Simulation summary

With r2SCAN+rVV10, we obtain for a freestanding sheet of alpha-SnO (space group P4/nmm, #129) (1 ML) a cleavage energy of 0.50 J/m2.

Calculations on BaSr2Sc2S6 (barium strontium scandium sulfide) (space group I4mm, #107) with PET-MAD-S 1.6 (machine-learned potential) yield a bulk modulus of 53 GPa.

Calculations on the (11-20) surface plane of AlGaO3 (aluminum gallium oxide) (space group R3c, #161) (4.9 Å thick film) with PBEsol+D3(BJ) yield an ionization potential of 6.81 eV.

With DFT-PBE, we obtain for the (10-10) surface plane of AuCu3Sn4 intermetallic (space group P-3m1, #164) (7.4 Å thick film) a surface energy of 0.70 J/m2.

With DFT-PBE, we obtain for Sc2CuGeN4 (space group P-6m2) (remark: doubtful: it includes the strain energy of another functional's geometry) a formation energy of -0.47 eV/atom.

Calculations on a (001)-oriented film of MnP (manganese phosphide) (~9 Å thick) with DFT-PBE (remark: doubtful: a missing or small moment may come from starting with too little spin, or none) yield a work function of 5.28 eV.

With DFT-PBEsol, we obtain for the (1 1 0) SnSiO4 surface (space group C2221, #20) (15.8 Å thick film) an electron affinity of 5.83 eV.

Calculations on a neutral Li interstitial in MgO (space group R-3m) (under -2.4% of biaxial strain in the (111) plane, 32-atom cell, Mg-rich) with DFT-PBE yield a formation energy of 5.83 eV.

With DFT-PBEsol, we obtain for the (1 1 0) γ-CuI surface (space group F-43m, #216) (4.2 Å thick film) a mean distance to the nearest neighbour of 2.505 Å, a distance between the film's outermost nuclei of 2.493 Å and a shortest distance between two atoms of 2.505 Å.

With DFT-PBE, we obtain for the (1 1 0) zinc-blende BAs surface (11.8 Å thick film) an ionization potential of 5.16 eV.

Calculations on the (11-20) wurtzite MgSe surface (space group P63mc, #186) (10.5 Å thick film) with DFT-PBEsol yield an ionization potential of 6.27 eV.

Calculations on a freestanding sheet of Mo3TeSe5 with DFT-PBE (remark: doubtful) yield an electron affinity of 3.67 eV.

Calculations on the (0 1 0) surface plane of InGaN2 (indium gallium nitride) (space group Pmc21, #26) (17.5 Å thick film) with HSE06@PBE yield a calculated band gap of 1.45 eV. As measured, In0.5Ga0.5N (alloy, wurtzite, P63mc) has a band gap of 1.75 eV (film, 295 K, optical absorption).

With DFT-PBE, we obtain for the (11-20) surface plane of IrNi3 intermetallic (space group R-3m, #166) (7.8 Å thick film) a calculated band gap of 0.00 eV.

With DFT (LDA), we obtain for the (11-20) surface plane of CuCrS2 (copper chromium sulfide) (space group R3m, #160) (5.2 Å thick film) a largest spin moment on one atom of 3.439 μB.

With rev-vdW-DF2, we obtain for P_{Se} in MoTaSe2Te2 (space group P-6m2, #187) (doped with 12.5% phosphorus) (remark: doubtful) a density of states within about 0.4 eV of the Fermi level of 0.533 states/eV per atom.

Calculations on the (0 1 0) surface plane of PtPdGe2 (platinum palladium germanide) (space group Pmc21, #26) (6.1 Å thick film) with DFT-PBEsol yield a work function of 4.83 eV.

Calculations on neutral V_{Se} in MnSe (manganese selenide) (space group R-3m, #166) (28-atom supercell) with DFT-PBE yield a net spin moment of the cell of 0.000 μB and a largest spin moment on one atom of 4.178 μB.

With DFT-PBE, we obtain for a freestanding sheet of WSTe (space group R3m, #160) (2-layer stack) (remark: doubtful) an ionization potential of 5.72 eV.

Calculations on the (001) surface of galena (PbS) (space group Fm-3m) (14.8 Å film) with vdW-DF-C09 yield an ionization potential of 4.41 eV. Experiment gives PbS (Fm-3m) an ionisation energy of 5 eV (photoemission threshold).

Calculations on Hf3CN2 (space group C2/m, #12) with PET-OMAD-S (machine-learned potential) (remark: without LO-TO splitting) yield a highest zone-center phonon of 639 cm-1.

With optB88-vdW, we obtain for Al_{Si} (site 2 of 2) in NbTaTi2Si4 (niobium tantalum titanium silicide) (space group Pmmm, #47) (1/16 substitution) a density of states within about 0.4 eV of the Fermi level of 0.522 states/eV per atom.

With MACE-MPA-0 (machine-learned potential), we obtain for the (100) surface of BaFeCoAs2 (space group I-4m2) (7.8 Å film) a surface energy of 0.91 J/m2.

With PW91, we obtain for the (11-20) TaLi2SbO6 surface (space group R-3, #148) (5.2 Å thick film) a calculated smallest direct gap of 2.519 eV.

With DFT-r2SCAN, we obtain for neutral V_{Ni} in Co3NiSi4 (cobalt nickel silicide) (space group R3, #146) (32-atom supercell) a density of states within about 0.4 eV of the Fermi level of 0.334 states/eV per atom.

With DFT-PBE, we obtain for TiWO4 (titanium tungsten oxide) (space group P-421m, #113) a volume of 11.1 Å³/atom.

With DFT (LDA), we obtain for Al2B2P3N (space group P-6m2) (remark: doubtful: it includes the strain energy of another functional's geometry) an energy of mixing from AlBN2 and AlBP2 in the P-6m2 structure of 12.87 meV/atom.

Calculations on Zn4CdS4Te (space group Cm, #8) with DFT-PBE yield a lattice constant a of 6.964 Å, a lattice constant b of 4.021 Å and a lattice constant c of 16.68 Å.

With DFT-PBE, we obtain for the (11-20) PbSnSTe surface (space group R3m, #160) (11.0 Å thick film) an ionization potential of 4.44 eV.

With DFT-r2SCAN, we obtain for neutral V_{O} (site 5 of 6) in Pb3ZrTi2O9 (lead zirconium titanium oxide) (space group Pmm2, #25) (30-atom supercell) a calculated widest gap near the Fermi level of 1.395 eV and a calculated gap between filled and empty levels of 0.782 eV.

With DFT-PBE, we obtain for the (110) surface of HfZrC2 (space group P4/mmm) (9.3 Å film) a surface energy of 1.77 J/m2.

With DFT-PBEsol, we obtain for cubic GaMo4S8 a formation energy of -0.87 eV/atom.